* trigonal Mg₄NiO₄(OH)₂ in P-3m1, No. 164: r²SCAN+U+rVV10 density 3.73 g/cm³, energy above competing phases 24 meV/atom
* monoclinic MoO₃ in Pm, No. 6: r²SCAN+rVV10 volume 13.5 Å³ per atom [experimental value: MoO3 (Pnma): volume = 12.69 Å³/atom (diffraction)]
* BaIn2As2 in P63/mmc: DFT-PBE density 5.51 g/cm³, energy above competing phases -19 meV/atom, cohesive energy 3.12 eV/atom, states at Fermi level 0.004 per eV per atom
* orthorhombic BaSiO₂S in P2₁2₁2₁, No. 19: r²SCAN+rVV10 formation energy -2.78 eV per atom
* tetragonal CoF₃ in I4/mcm, No. 140: a study of an altermagnet's splitting in HSE06 (with r²SCAN+U's k-mesh correction) mean altermagnetic splitting in HSE06 0.071 eV
* monoclinic BaWN₃ in P2₁/c, No. 14: DFT-r2SCAN formation energy -0.79 eV per atom
* tetragonal CsFeCrTe₂ in I-4m2, No. 119: r²SCAN+rVV10 formation energy -0.55 eV per atom
* monoclinic NaCu₂F₆ in C2/c, No. 15: DFT-r2SCAN calculated band gap 0.26 eV
* orthorhombic Li₇Rh₅Ir₂B₄ in Cmmm, No. 65: DFT-r2SCAN formation energy -0.44 eV per atom
* tetragonal KLaAg₂Te₄ in I4mm, No. 107: r²SCAN+rVV10 formation energy -0.88 eV per atom
* trigonal TiPdP₈ in P-31c, No. 163: DFT-r2SCAN largest atomic moment 0.53 μB, magnetisation 0.00 T, size of the spin polarisation at Fermi level 0.0 %, lead of parallel spins over the best other order -11.1 meV per magnetic atom
* trigonal LaAlSiTe in P-3m1, No. 164: r²SCAN+rVV10 shear modulus 17 GPa, Young's modulus 43.9 GPa